{"compound": "SnGe5", "space_group": "Imm2, orthorhombic", "method": "LDA+SOC", "density of states within about 0.2 eV of the Fermi energy [states/eV per atom]": 0.044}
{"compound": "r-BS", "space_group": "R-3m", "method": "r²SCAN+D4", "E_f [eV per atom]": -0.53}
{"compound": "Sr2GaSi3", "space_group": "Pmm2", "method": "rev-vdW-DF2", "density of states within about 0.2 eV of the Fermi energy [states/eV per atom]": 0.437}
{"compound": "In3Zn3As2PTe3", "space_group": "Cm, monoclinic", "method": "r²SCAN+SOC", "harmonic mean of the directional hole effective masses [m_0]": 0.162, "energy of mixing ΔE_mix (reference states: ZnInAsTe and ZnInPTe, both in space group R3m) [meV per atom]": 0.018}
{"compound": "Ru7Ir", "space_group": "Cmm2", "method": "optB88-vdW", "density of states within about 0.2 eV of the Fermi energy [states/eV per atom]": 0.784}
{"compound": "Ti4O", "space_group": "Pm-3m, cubic", "system": "on the lattice of Zr4O", "method": "MACE-MPA-0 (machine-learned potential)", "frequency of the lowest Γ-point optical mode (negative values denote imaginary frequencies) [1/cm]": -161.0}
{"compound": "PdTi2Si2", "space_group": "Immm, orthorhombic", "method": "PET-OMat-S (machine-learned potential)", "remark": "without LO-TO splitting", "highest-frequency Γ mode without LO–TO splitting [1/cm]": 478}
{"compound": "wurtz-stannite ZnAg2SiS4", "system": "-2% biaxial strain in the (001) plane", "method": "DFT (r2SCAN)", "lattice parameter a [Å]": 7.176, "unit-cell edge length b [Å]": 6.903, "unit-cell edge length c [Å]": 6.548, "ρ [g/cm^3]": 4.479, "mean nearest-neighbour distance [Å]": 2.240, "shortest S nearest-neighbour distance [Å]": 2.115, "lab value": "unstrained ZnAg2SiS4 (monoclinic, Pc): density = 4.366 g/cm³ (calculated from X-ray cell)"}
{"compound": "ScLaSe2O2", "space_group": "Aea2, orthorhombic", "method": "r²SCAN-L", "remark": "doubtful", "harmonic mean of the directional hole effective masses [m_0]": 0.582}
{"compound": "zinc-blende CdS", "space_group": "F-43m, cubic", "system": "+1.5% shear strain between [110] and [001]", "method": "DFT (PBEsol)", "remark": "without LO-TO splitting", "highest-frequency Γ mode without LO–TO splitting [1/cm]": 233, "lab value": "CdS (F-43m): highest zone-centre phonon = 246 cm⁻¹ (film, 4.1 nm, 100 K, in situ resonant Raman)"}
{"compound": "Pb5S4Se", "space_group": "R3m", "system": "on the lattice of Hg5S4Se", "method": "optB88-vdW", "computed bandgap [eV]": 0.19}
{"compound": "WSnO4", "space_group": "Cmmm", "method": "hybrid DFT (HSE06)", "volume per atom [Å^3/atom]": 11.7, "lab value": "WSnO4 (Pnna): volume = 13.65 Å³/atom (diffraction)"}
{"compound": "NbMoVCrC2", "space_group": "P4mm", "method": "vdW-DF3-opt1", "density of states within about 0.2 eV of the Fermi energy [states/eV per atom]": 0.530}
{"compound": "WY6O12", "space_group": "R-3, rhombohedral", "method": "DFT (r2SCAN)", "computed bandgap [eV]": 3.49}
{"compound": "scheelite-type AgTcO4", "space_group": "I41/a", "method": "DFT (PBEsol)", "remark": "without LO-TO splitting", "highest-frequency Γ mode without LO–TO splitting [1/cm]": 866}
{"compound": "IrCuSiS4", "space_group": "Imma, orthorhombic", "system": "on the lattice of CuIrGeS4", "method": "optB88-vdW", "computed minimum direct band gap [eV]": 1.290}
{"compound": "MoRh", "space_group": "P2/m", "system": "on the lattice of NbRh", "method": "DFT (r2SCAN)", "remark": "without LO-TO splitting", "highest-frequency Γ mode without LO–TO splitting [1/cm]": 192}
{"compound": "ScLuTe2BrCl", "space_group": "Pmm2, orthorhombic", "system": "+3% biaxial strain in the (001) plane, other dimensions held", "method": "r²SCAN+D3(BJ)", "remark": "without LO-TO splitting", "highest-frequency Γ mode without LO–TO splitting [1/cm]": 261}
{"compound": "B11 TiAg", "space_group": "P4/nmm", "system": "+3.6% shear strain between [100] and [001]", "method": "DFT (PBEsol)", "density of states within about 0.2 eV of the Fermi energy [states/eV per atom]": 0.468, "average vF [10⁵ m/s]": 3.797, "energy relative to the unstrained structure [meV per atom]": 4.472, "shear stress τ [GPa]": 2.394}
{"compound": "NbLaCaBaO6", "space_group": "Cm, monoclinic", "method": "r²SCAN+D3(BJ)-ATM", "remark": "doubtful", "harmonic mean of the directional hole effective masses [m_0]": 1.492}
{"compound": "NiIr2", "space_group": "P-3m1, trigonal", "method": "vdW-DF2", "density of states within about 0.4 eV of the Fermi energy [states/eV per atom]": 1.557, "maximum local spin moment [μB]": 0.000}
{"compound": "Cu2LiKBr4", "space_group": "I222, orthorhombic", "system": "-0.5% uniaxial strain along [010]", "method": "DFT (r2SCAN)", "frequency of the lowest Γ-point optical mode (negative values denote imaginary frequencies) [1/cm]": 36.44}
{"compound": "Cd3Se2Te", "space_group": "P3m1, trigonal", "method": "DFT (PBEsol)", "remark": "without LO-TO splitting", "highest-frequency Γ mode without LO–TO splitting [1/cm]": 190}
{"compound": "Cd2SeTe", "space_group": "P3m1, trigonal", "method": "GAM", "volume per atom [Å^3/atom]": 35.0}
{"compound": "CrVO4-type AlPO4", "method": "DFT (PBEsol)", "volume per atom [Å^3/atom]": 9.7, "lab value": "AlPO4 (P3221): volume = 12.88 Å³/atom (298 K, diffraction)"}
{"compound": "PdCoNbSi2", "space_group": "I-4m2, tetragonal", "method": "DFT (r2SCAN)", "ρ [g/cm^3]": 7.480, "mean nearest-neighbour distance [Å]": 2.416, "lattice parameter a [Å]": 3.717, "unit-cell edge length c [Å]": 10.11, "mean distance d_avg of the 4 nearest atoms from the Pd site [Å]": 2.315}
{"compound": "GeO2", "space_group": "P1", "method": "PET-OMat-S (machine-learned potential)", "volume per atom [Å^3/atom]": 20.1, "lab value": "GeO2 (P42/mnm): volume = 9.26 Å³/atom (diffraction)"}
{"compound": "YIn2AlN4", "space_group": "Cmmm", "system": "on the lattice of ScIn2AlN4", "method": "hybrid DFT (HSE06)", "mean nearest-neighbour distance [Å]": 2.167, "mean distance d_avg of the 6 nearest atoms from the Y site [Å]": 2.361}
{"compound": "AlRbSi", "space_group": "P-6m2, hexagonal", "method": "PET-MAD-S 1.6 (machine-learned potential)", "C44 [GPa]": 14.26, "Poisson's ratio νH in the Hill approximation": 0.217, "polycrystalline longitudinal sound velocity [km/s]": 5.177, "S-wave velocity of the polycrystalline material [km/s]": 3.111, "Debye temperature from elastic wave velocities [K]": 329.4}
{"compound": "Ni2STe", "space_group": "P-4m2, tetragonal", "method": "r²SCAN-L", "density of states within about 0.2 eV of the Fermi energy [states/eV per atom]": 0.931, "average vF [10⁵ m/s]": 3.175}
{"compound": "NaH3N3C3O3Cl", "space_group": "R3m, rhombohedral", "system": "-2.25% biaxial strain in the (0001) plane", "method": "DFT (PBEsol)", "frequency of the lowest Γ-point optical mode (negative values denote imaginary frequencies) [1/cm]": 34.69, "mean clamped-ion dielectric constant": 2.361, "direction-averaged n(0)": 1.537, "signed birefringence (nε − nω)": -0.260}
{"compound": "Hg6S3Se2Te", "space_group": "P3m1, trigonal", "system": "on the lattice of Cd6S3Se2Te", "method": "r²SCAN+rVV10", "computed bandgap [eV]": 0.00}